Computed values

Compound; Space group; Case; Theory; Remark; Highest-frequency Γ mode without LO–TO splitting [cm-1]; measured
MgHgZnSe3; P3m1; -; SevenNet-l3i5 (machine-learned potential); without LO-TO splitting; 212; -
marcasite FeS2; Pnnm; uniaxially strained by +1.6% along [001]; LDA; without LO-TO splitting; 491; unstrained FeS2 (Pnnm): highest zone-centre phonon = 455 cm⁻¹ (Raman scattering)
TiGePTe2; -; two-dimensional structure; PET-OMat-S (machine-learned potential); without LO-TO splitting; 275; -
Cd2ZnS2Se; I-4m2; +1% equibiaxial strain in (001), other strain components zero; PET-OMat-S (machine-learned potential); without LO-TO splitting; 272; -
InGaAlP3; Cm; -; SevenNet-0 (machine-learned potential); without LO-TO splitting; 386; -
GaAl5N3P3; Cm; -; MACE-MPA-0 (machine-learned potential); without LO-TO splitting; 604; -
ordered Mg0.5Zn0.5Se; R-3m; -; PBEsol; without LO-TO splitting; 272; -
Sb2Te3; R-3m; -; LDA; without LO-TO splitting; 171; highest zone-centre phonon = 166.4 cm⁻¹ (Raman)
LiMgAgSn; F-43m; -; r2SCAN; without LO-TO splitting; 304; -
ZnSiN2; R3m; -; PET-OMAD-S (machine-learned potential); without LO-TO splitting; 1005; -
Hg4CBr4; I4/mmm; -; PET-OMat-S (machine-learned potential); without LO-TO splitting; 353; -
Y2NiMnO6; P-6m2; -; MACE-MPA-0 (machine-learned potential); without LO-TO splitting; 670; -